At the LDA level, Mo2WTaSe8 (space group No. 8) (+2.25% [010] uniaxial strain) shows a volume per atom of 20.1 Å³/atom.
At the PBE+D3(BJ) level, BiSbSe3 (space group No. 160) (ε_biax = +1% in the (0001) plane) shows a lattice parameter along the a axis of 4.126 Å, a unit cell dimension c of 27.93 Å, a D_calc of 6.866 g/cm³, an average nearest-neighbor distance of 2.874 Å, a smallest first-neighbour distance of bismuth of 2.865 Å and a maximum distance from Bi to its first-shell neighbors of 3.064 Å.
According to HSE06@PBE, Al5InP6 (space group No. 8) has a calculated minimum vertical band gap of 2.597 eV.
According to PBE+D3(BJ), CuO (space group No. 131) (ε_biax = -1.5% in the (001) plane) has a density of states N(E) averaged over approximately EF ± 0.2 eV of 0.554 states/eV per atom and a mean Fermi speed of 2.996 10⁵ m/s.
At the PET-MAD-S 1.6 (machine-learned potential) level, BAlAs2 (space group No. 115) shows a volume per atom of 18.2 Å³/atom.
According to LAK, ordered AlP0.5Sb0.5 (space group No. 160) (at 2 gigapascals) (remark: without LO-TO splitting) has a highest phonon wavenumber at q = 0 (without LO–TO splitting) of 437 cm^-1.
According to LDA, MgZnO2 (space group P-4m2) (+1% biaxial strain in the (001) plane) has a volume per atom of 11.4 Å³/atom.
According to MACE-MPA-0 (machine-learned potential), wurtzite Si0.5Ge0.5 has a GH of 46.44 GPa, a modulus of elasticity (Hill average) of 116.0 GPa and a relative energy vs. the I-4m2 polymorph of 17.74 meV atom⁻¹.
At the PBEsol level, In3Ga3P4Sb2 (space group P3m1) shows a D_calc of 5.005 g/cm³, an average nearest-neighbor distance of 2.504 Å, a lattice parameter along the a axis of 4.149 Å, a unit cell dimension c of 20.50 Å and an average distance from the P site to its 4 nearest neighbors of 2.508 Å.
At the rigid-ion Morse (force field) level, GeSi2O6 (space group C2) (+1.5% shear strain between [100] and [010]) shows an E_strain of 0.343 meV atom⁻¹ and a τ_shear of 0.537 GPa.
When ZrOs2 (P63/mmc) at ambient pressure is measured, the volume is 16.57 Å³/atom (diffraction). At the PBE level, ZrOs2 (space group P63/mmc) (at 1.5 GPa) shows a volume per atom of 16.8 Å³/atom.
According to PET-OMat-S (machine-learned potential), In3Au7 (space group No. 5) has a B0 of 85 GPa.
In the lab, unstrained HgCr2S4 (Fd-3m) shows an ordered moment of 2.71 μB (for Cr, 4.2 K). According to PBEsol, HgCr2S4 (space group Fd-3m) (+1% uniaxial strain along [001]) has a density of states N(E) averaged over approximately EF ± 0.4 eV of 0.089 states/eV per atom, a spin polarization near the Fermi level of 37.94 %, a max. atomic spin moment ms of 2.860 μ_B, an E_strain of 0.340 meV atom⁻¹ and an applied uniaxial stress (σ > 0 for tension) of 0.622 GPa.
According to PET-OMat-S (machine-learned potential), NbNaO2S (space group No. 123) (remark: without LO-TO splitting) has a highest phonon wavenumber at q = 0 (without LO–TO splitting) of 420 cm^-1.
According to rSCAN, K3ClBr2 (space group No. 187) (P-6m2 ordering, 19% unlike pairs) (remark: doubtful: it includes the strain energy of another functional's geometry) has a total energy with respect to the P-6m2 configuration with 38% unlike-atom pairs of 1.528 meV atom⁻¹.
In experiments on Co3S4 (Fd-3m), the volume is 14.84 Å³/atom (diffraction). According to MACE-MPA-0 (machine-learned potential), Co3S4 (space group No. 227) has a volume per atom of 14.3 Å³/atom.
As measured, unstrained GeS (Pnma) has a volume of 20.54 Å³/atom (diffraction). According to LDA, orthorhombic GeS (space group No. 62) (ε_biax = +3.6% in the (100) plane) has a volume per atom of 19.9 Å³/atom.
At the HSE06@PBE level, Al4Ga3PAs6 (space group No. 8) (ε_biax = +1% in the (100) plane) shows a calculated VBM–CBM gap of 1.73 eV.
According to HSE06@PBE, ordered Ge0.25Si0.75O2 (space group No. 12) (ε_biax = +2% in the (010) plane) has a calculated VBM–CBM gap of 5.82 eV.
At the PBE level, Zr2TaC3 (space group P-3m1) shows a density of states N(E) averaged over approximately EF ± 0.2 eV of 0.254 states/eV per atom, a Drude plasma energy ħω_p averaged over directions of 5.014 eV, a Drude ħω_p (ab-plane component) of 4.970 eV, an ωp ∥ c of 5.102 eV, a directionally averaged resistivity–mean free path product of 13.45 10⁻¹⁶ Ω m² and a basal-plane ρλ of 13.68 10⁻¹⁶ Ω m².
According to PBE, ordered Hg0.5Mg0.5Se (space group No. 186) has a calculated VBM–CBM gap of 0.27 eV.
At the PBEsol level, MoW2Si6 (space group No. 21) shows a volume per atom of 13.3 Å³/atom.
According to PBE, AlScCu2O4 (space group No. 12) (+0.5% [010] uniaxial strain) (remark: doubtful) has a direction-averaged hole mass mh (harmonic mean) of 1.227 mₑ.
At the PBE level, Al2InScN4 (space group No. 39) shows a CBM effective mass of 0.29 mₑ.
At the EAM (force field) level, Fe5Co3 (space group Im-3m) (+1.6% biaxial strain in the (001) plane) shows an E_strain of 2.785 meV atom⁻¹ and a ⟨σ∥⟩ (tension positive) of 2.477 GPa.
At the HSE06@PBE level, an ultrathin sheet of Ge2PtS3Se3 (in-plane strain: +0.5%, biaxial) shows a calculated minimum vertical band gap of 1.303 eV.
According to PBE, tetragonal ZrOS (space group No. 129) (ε_biax = +2% in the (001) plane) (remark: doubtful) has an average high-frequency dielectric constant of 10.31 and a long-wavelength index of refraction (isotropic average) of 3.212.
According to PET-OMat-S (machine-learned potential), Sr2HgP2 (space group Ibam) has a min. optical phonon freq. at Γ (imag. as negative) of 40.25 cm^-1.
At the PBEsol level, Pt10Zn3Sn3 (space group Amm2) (+2.4% biaxial strain in the (100) plane) shows a maximum distance from Zn to its first-shell neighbors of 3.075 Å and a strain perpendicular to the (100) plane of -3.138 %.
According to r2SCAN, beta-K2CO3 (space group C2/c) (remark: doubtful) has a direction-averaged hole mass mh (harmonic mean) of 4.107 mₑ.
Experiment gives TiSrN2 (P4/nmm) a = 3.88, c = 7.699 Å (powder X-ray diffraction). At the PBE level, TiSrN2 (space group No. 129) shows a lattice parameter along the a axis of 3.898 Å, a unit cell dimension c of 7.758 Å, a D_calc of 4.606 g/cm³ and an average nearest-neighbor distance of 2.090 Å.
In experiments on unstrained SnAuLi2 (F-43m), the volume is 16.68 Å³/atom (diffraction). At the r2SCAN level, SnAuLi2 (space group No. 216) (ε_biax = -2.4% in the (111) plane) shows a volume per atom of 16.4 Å³/atom.